HfZr2NbSe8 (space group Pmm2) by SevenNet-l3i5 (machine-learned potential) => formation energy from the elements -0.91 eV/atom
ordered In$_{0.75}$Al$_{0.25}$ (space group P$\bar{6}$m2, No. 187) by PBE => formation energy from the elements 0.11 eV/atom
ordered Sn$_{0.25}$Si$_{0.75}$O$_2$ (space group C2, No. 5) by MACE-MPA-0+D3(BJ) (machine-learned potential) => formation energy from the elements -2.62 eV/atom
2H beta-gallium selenide by r2SCAN+D3(BJ)-ATM => formation energy from the elements -0.68 eV/atom [observed: GaSe (P-6m2): formation enthalpy -159 kJ/mol (298 K)]